Calculated properties

compound, symmetry, method, atomic volume [Å3/atom], expt.
tetragonal MgScON, P4/mmm, r2SCAN, 11, -
ZrFeCoGa, F-43m, r2SCAN, 14, -
V6O5F19, Cm, r²SCAN+U+rVV10, 12, -
hexagonal CaCu6Ga4, P-6m2, r2SCAN, 15, -
trigonal Li2RaMg(PO4)2, P-3, r2SCAN, 12, -
rhombohedral SmHIBr, R3m, r²SCAN+rVV10, 25, -
orthorhombic Zr2Au3Al, Fmmm, r2SCAN, 18, -
monoclinic La2NiPN, P2_1/m, r2SCAN, 20, -
tetragonal CaCu2Si2, P4/nmm, r2SCAN, 16, CaCu2Si2 (I4/mmm): volume = 16.32 Å³/atom (diffraction)
orthorhombic SrZnGaAl2, Imm2, r2SCAN, 21, -
monoclinic Ca2Ta2VO8, C2/c, r²SCAN+U, 12, -
trigonal RbTa3O6(SeO3)2, P-3m1, r2SCAN, 15, -
EuGdCuO4, I4mm, r2SCAN, 13, -
monoclinic Na4Yb2GeP4, Cc, r2SCAN, 23, -
monoclinic OsC3O3Cl2, C2/m, r²SCAN+rVV10, 18, -
monoclinic ReH2Br6, P2_1/c, r²SCAN+rVV10, 24, -
Cs2HgZn2Cl6, P-1, r²SCAN+rVV10, 34, -
orthorhombic YZrCo8B2, Cmmm, r2SCAN, 12, -
AlB2-type chromium diboride, -, r2SCAN, 8, volume = 7.82 Å³/atom (diffraction)
orthorhombic In4GaBi, Immm, r2SCAN, 27, -
CsRbCa2Sb2, P4mm, r²SCAN+rVV10, 42, -
monoclinic Na4NiSeO6, C2, r²SCAN+U, 11, -
Nd4Cu(TeO3)5Cl3, C2, r2SCAN, 17, "volume = 16.89 Å³/atom (293 K, diffraction)"
monoclinic La2MgTcO6, C2/m, r2SCAN, 12, -
NaInPu2Cl8, P2/m, r²SCAN+U, 32, -
orthorhombic Ca2NbO3N, Cmc2_1, r2SCAN, 14, -
orthorhombic Na2GaF5, Cmcm, r2SCAN, 14, -
monoclinic Y6P5Br, C2/m, r2SCAN, 23, -
rhombohedral La4Zn2GaAl, R-3m, r2SCAN, 27, -
Pd2PtBi, Pmma, r2SCAN, 17, -
Sr2BiInSe5, Cmc21, r²SCAN+rVV10, 28, -
monoclinic Sr8Mg3FeMo4O24, C2/m, r²SCAN+U, 12, -